First-principles data

At the DFT (PBEsol) level, NaIn2GaI4 (P2/m) shows a unit-cell parameter a of 8.062 Å, a b-axis lattice constant of 4.646 Å, a cell parameter along the c axis of 8.201 Å, a density of 4.748 g/cc, a mean NN distance of 3.265 Å and a β angle of the conventional unit cell of 109.1 °.
According to r2SCAN meta-GGA, ZnHgBe2TeSe3 (Cm) (under biaxial strain of +0.8% in the (001) plane) has a unit-cell parameter a of 27.85 Å, a b-axis lattice constant of 4.009 Å, a cell parameter along the c axis of 6.841 Å, a density of 5.832 g/cc, a mean NN distance of 2.397 Å and a shortest center-to-vertex distance in the Be coordination polyhedron of 2.254 Å.
According to r2SCAN meta-GGA, GaNb4C2 (R-3m) has a unit-cell parameter a of 3.139 Å, a cell parameter along the c axis of 35.35 Å, a density of 7.687 g/cc and a mean NN distance of 2.279 Å.
At the HSE06 hybrid DFT level, HgZnMg4As4 (P3m1) shows a unit-cell parameter a of 4.213 Å, a cell parameter along the c axis of 13.58 Å, a density of 5.273 g/cc, a mean NN distance of 2.668 Å, a shortest center-to-vertex distance in the Mg coordination polyhedron of 2.586 Å and a d_max from Mg to its first coordination shell of 3.002 Å.
At the r2SCAN meta-GGA level, BiTeSe3 (P2_1/m) (pressure: 0.5 GPa) shows a unit-cell parameter a of 6.955 Å, a b-axis lattice constant of 4.345 Å, a cell parameter along the c axis of 10.59 Å, a density of 6.027 g/cc, a mean NN distance of 2.728 Å and a shortest center-to-vertex distance in the Se coordination polyhedron of 2.464 Å.
According to r2SCAN meta-GGA, NiCo2Fe3 (P-3m1) has a unit-cell parameter a of 4.015 Å, a cell parameter along the c axis of 4.914 Å, a density of 8.328 g/cc and a mean NN distance of 2.449 Å.
At the r2SCAN meta-GGA level, Cr5B3 (I4/mcm) (pressure: 3 GPa) shows a unit-cell parameter a of 5.393 Å, a cell parameter along the c axis of 9.830 Å, a density of 6.793 g/cc, a mean NN distance of 2.070 Å, a shortest center-to-vertex distance in the Cr coordination polyhedron of 2.139 Å and a d_max from Cr to its first coordination shell of 2.246 Å. When Cr5B3 (I4/mcm) at ambient pressure is measured, a = 5.478, c = 10.092 Å (powder, X-ray diffraction).
According to DFT (PBEsol), coffinite (uranous silicate) has a unit-cell parameter a of 6.950 Å, a cell parameter along the c axis of 6.236 Å, a density of 7.278 g/cc and a mean NN distance of 1.745 Å. In experiments on it, a = 6.994, c = 6.263 Å (coffinite) and the density is 7.155 g/cm³ (coffinite (zircon type), 298 K, X-ray diffraction).
According to r2SCAN meta-GGA, Ta2VScO8 (P2) (under biaxial strain of +3% in the (001) plane) has a unit-cell parameter a of 4.865 Å, a b-axis lattice constant of 5.832 Å, a cell parameter along the c axis of 4.961 Å, a density of 6.911 g/cc, a mean NN distance of 1.962 Å and a shortest center-to-vertex distance in the O coordination polyhedron of 1.907 Å.
According to DFT (PBEsol), Pt5Ni (P4/mmm) (spins ferromagnetic) has a unit-cell parameter a of 2.745 Å, a cell parameter along the c axis of 11.36 Å, a density of 20.06 g/cc and a mean NN distance of 2.662 Å.
According to r2SCAN+D3(BJ), HfTa2S2Se4 (P3m1) has a unit-cell parameter a of 3.471 Å, a cell parameter along the c axis of 19.63 Å, a density of 7.465 g/cc and a mean NN distance of 2.579 Å.
At the r2SCAN meta-GGA level, Hg5ZnS4TeSe (Pm) shows a unit-cell parameter a of 6.016 Å, a b-axis lattice constant of 4.211 Å, a cell parameter along the c axis of 12.77 Å, a density of 7.206 g/cc, a mean NN distance of 2.537 Å and a β angle of the conventional unit cell of 90.27 °.
At the DFT (PBEsol) level, FeHfBC (P4/nmm) (remark: not the ground state) shows a unit-cell parameter a of 3.289 Å, a cell parameter along the c axis of 7.616 Å, a density of 10.37 g/cc and a mean NN distance of 1.839 Å.
At the r2SCAN+D3(BJ) level, Sn3V2Se10 (P-3m1) shows a unit-cell parameter a of 3.711 Å, a cell parameter along the c axis of 30.07 Å, a density of 5.778 g/cc, a mean NN distance of 2.631 Å, a shortest center-to-vertex distance in the V coordination polyhedron of 2.555 Å and a d_max from V to its first coordination shell of 2.557 Å.
At the r2SCAN meta-GGA level, Ag2SiSeTe2 (Cmc2_1) (under biaxial strain of +0.8% in the (100) plane) shows a unit-cell parameter a of 13.01 Å, a b-axis lattice constant of 7.565 Å, a cell parameter along the c axis of 6.962 Å, a density of 5.602 g/cc, a mean NN distance of 2.514 Å and a shortest center-to-vertex distance in the Si coordination polyhedron of 2.362 Å.
At the r2SCAN meta-GGA level, Ga2Al4Sb3As3 (P3m1) shows a unit-cell parameter a of 4.170 Å, a cell parameter along the c axis of 20.67 Å, a density of 4.468 g/cc and a mean NN distance of 2.525 Å.
At the DFT (PBEsol) level, TaAgLi2SeS3 (Cm) (Cm ordered phase, 100% dissimilar pairs) shows a unit-cell parameter a of 8.525 Å, a b-axis lattice constant of 8.758 Å, a cell parameter along the c axis of 5.856 Å, a density of 3.631 g/cc and a mean NN distance of 2.377 Å.
According to DFT (PBEsol), Au4Ni3 (I4/mmm) (moments aligned ferromagnetically) has a unit-cell parameter a of 2.846 Å, a cell parameter along the c axis of 24.46 Å, a density of 16.15 g/cc and a mean NN distance of 2.557 Å.
At the HSE06 hybrid DFT level, Rb2K2AuBr2Cl (P2/m) (+1.2% biaxial strain in the (001) plane) shows a unit-cell parameter a of 8.434 Å, a b-axis lattice constant of 4.839 Å, a cell parameter along the c axis of 8.284 Å, a density of 3.353 g/cc, a mean NN distance of 3.381 Å and a shortest center-to-vertex distance in the K coordination polyhedron of 3.364 Å.
At the r2SCAN+rVV10 level, hexagonal boron nitride (-3.6% strain applied along the [1-100] axis) shows a unit-cell parameter a of 2.440 Å, a cell parameter along the c axis of 6.506 Å, a density of 2.404 g/cc, a mean NN distance of 1.408 Å, a shortest center-to-vertex distance in the N coordination polyhedron of 1.408 Å and a d_max from N to its first coordination shell of 1.434 Å. In the lab, unstrained BN (hexagonal, P63/mmc) shows a = 2.5, c = 6.66 Å (298 K). In the lab, unstrained BN (layered, graphite-like, P63/mmc) shows a density of 2.25 g/cm³.
At the r2SCAN meta-GGA level, Sn4Ti6Zr (R-3m) (under biaxial strain of +2% in the (0001) plane) shows a unit-cell parameter a of 5.819 Å, a cell parameter along the c axis of 22.34 Å, a density of 6.487 g/cc, a mean NN distance of 2.834 Å, a shortest center-to-vertex distance in the Ti coordination polyhedron of 2.822 Å and a d_max from Ti to its first coordination shell of 3.124 Å.
According to r2SCAN meta-GGA, W6Si3C2N (P2) (under biaxial strain of +1% in the (001) plane) has a unit-cell parameter a of 4.160 Å, a b-axis lattice constant of 6.199 Å, a cell parameter along the c axis of 6.333 Å, a density of 12.88 g/cc, a mean NN distance of 2.276 Å and a shortest center-to-vertex distance in the C coordination polyhedron of 2.173 Å.
At the r2SCAN meta-GGA level, Ti2CrIr2CuGa2 (P-4m2) (P-4m2 order with 33% unlike pairs) shows a unit-cell parameter a of 4.163 Å, a cell parameter along the c axis of 6.375 Å, a density of 11.05 g/cc and a mean NN distance of 2.580 Å.
According to r2SCAN meta-GGA, Bi2Sr2O7 (Imma) has a unit-cell parameter a of 7.830 Å, a b-axis lattice constant of 10.83 Å, a cell parameter along the c axis of 7.910 Å, a density of 6.983 g/cc and a mean NN distance of 2.160 Å.
At the HSE06 hybrid DFT level, HgNaPS4 (I-4) shows a unit-cell parameter a of 6.377 Å, a cell parameter along the c axis of 9.307 Å, a density of 3.359 g/cc and a mean NN distance of 2.216 Å.
According to r2SCAN+D3(BJ), SiSe2 (silicon(IV) selenide) (Pa-3) (remark: doubtful) has a unit-cell parameter a of 6.121 Å.
According to DFT (PBEsol), U2Ni2In (P4/mbm) (+0.8% biaxial strain in the (001) plane) has a unit-cell parameter a of 7.509 Å, a cell parameter along the c axis of 3.236 Å, a density of 12.89 g/cc, a mean NN distance of 2.746 Å, a shortest center-to-vertex distance in the U coordination polyhedron of 2.694 Å and a d_max from U to its first coordination shell of 2.772 Å. Experiment gives unstrained U2Ni2In (P4/mbm) a = 7.374 Å (X-ray diffraction).
At the r2SCAN+D3(BJ) level, SnHfS3Se (Cm) (-2.4% strain applied along the [010] axis) shows a unit-cell parameter a of 13.73 Å, a b-axis lattice constant of 3.579 Å, a cell parameter along the c axis of 6.453 Å, a density of 5.591 g/cc, a mean NN distance of 2.545 Å and a shortest center-to-vertex distance in the Se coordination polyhedron of 2.673 Å.
According to r2SCAN meta-GGA, infinite-layer NiLaO2 (+0.8% strain applied along the [001] axis) has a unit-cell parameter a of 3.941 Å, a cell parameter along the c axis of 3.402 Å, a density of 7.217 g/cc, a mean NN distance of 2.129 Å, a shortest center-to-vertex distance in the O coordination polyhedron of 1.970 Å and a d_max from O to its first coordination shell of 1.970 Å. As measured, unstrained NiLaO2 (infinite-layer tetragonal, P4/mmm) has a = 3.958, c = 3.363 Å (300 K, powder XRD).
According to r2SCAN meta-GGA, AlTi5 (Cmmm) has a unit-cell parameter a of 4.069 Å, a b-axis lattice constant of 12.27 Å, a cell parameter along the c axis of 4.053 Å, a density of 4.374 g/cc, a mean NN distance of 2.869 Å and a shortest center-to-vertex distance in the Ti coordination polyhedron of 2.866 Å.
According to r2SCAN+D3(BJ), In2AlGaSe6 (R3m) (+1.5% uniaxial strain along [11-20]) has a unit-cell parameter a of 3.918 Å, a cell parameter along the c axis of 57.15 Å, a density of 5.196 g/cc, a mean NN distance of 2.487 Å, a shortest center-to-vertex distance in the Ga coordination polyhedron of 2.342 Å and a d_max from Ga to its first coordination shell of 2.501 Å.
At the r2SCAN meta-GGA level, Pd5Ir3 (P4/mmm) shows a unit-cell parameter a of 2.744 Å, a cell parameter along the c axis of 15.57 Å, a density of 15.70 g/cc, a mean NN distance of 2.728 Å and a smallest separation between any palladium atom and another atom of 2.724 Å.